DFT results

At the LDA level, Tl₄AgScH₈ (space group Cmmm) shows an average volume per atom of 14.3 Å3/atom.
At the PET-MAD-S 1.6 (machine-learned potential) level, In₄GaAlN₆ (space group Cm) (-2.4% [100] uniaxial strain) shows a strain-induced change in total energy of 5.199 meV/atom and a uniaxial tensile stress (negative in compression) of -4.855 GPa.
At the vdW-DF level, wurtzite MgO (space group P6₃mc) shows an average volume per atom of 12.6 Å3/atom. In the lab, MgO (Fm-3m) shows a volume of 9.34 Å³/atom (diffraction).
At the PBEsol level, alpha-CuAlCl₄ (-0.5% [001] uniaxial strain) shows a strain-induced change in total energy of 0.019 meV/atom and a uniaxial tensile stress (negative in compression) of -0.070 GPa.
At the PBE+D3(BJ) level, Pt₃Se₄Te₂ (space group P-3m1) (P-3m1 configuration, 33% heteroatomic pairs) shows a formation energy from the elements of -0.37 eV atom⁻¹.
At the PBE level, AlCu (space group Pm-3m) shows a calculated density of 5.609 g/cm3, an average nearest-neighbor distance ⟨dNN⟩ of 2.592 Å, a lattice parameter a of 2.993 Å and a min. NN distance for Cu of 2.592 Å. In the lab, AlCu (body-centered orthorhombic) shows a density of 5.13 g/cm³.
At the PBE level, In7Ga (space group Cmmm) (-0.75% uniaxial strain along [100]) shows a theoretical energy gap of 0.00 eV.
According to PBE, GaN (same cell size and shape as AlN) has a polycrystalline shear modulus in the Voigt-Reuss-Hill approximation of 104.8 GPa, a Young's modulus (Voigt–Reuss–Hill average) of 277.1 GPa, an elastic stiffness c11 of 409.8 GPa, an elastic stiffness c12 of 201.7 GPa and an elastic stiffness c13 of 166.7 GPa. Measurements on unstrained GaN (P63mc) find a Young's modulus of 323 GPa (single crystal, 298 K). Measurements on unstrained GaN (wurtzite, P63mc) find a shear modulus of 121 GPa (single crystal, indentation), a C11 of 390 GPa, a C12 of 145 GPa (single crystal, bulk) and a C13 of 110 GPa (298 K).
At the PBEsol level, Co₂Mn (space group I4/mcm) shows a DOS near EF (about ±0.2 eV) of 1.130 states/eV per atom, an electron spin polarization in an energy window around EF of 8.93 % and a highest spin magnetic moment among all atomic sites of 1.179 μB.
At the PBEsol level, VCuCl2F (space group P2/m) (remark: not the ground state) shows an average volume per atom of 17.3 Å3/atom.
According to PBE, Mg₄HfSiO₈ (space group C2/m) (+2% [010] uniaxial strain) (remark: doubtful) has a harmonic average of the effective mass of holes over crystal directions of 4.955 m_0.
At the r2SCAN level, rhombohedral BiFeO₃ shows a theoretical Eg (direct) of 1.902 eV.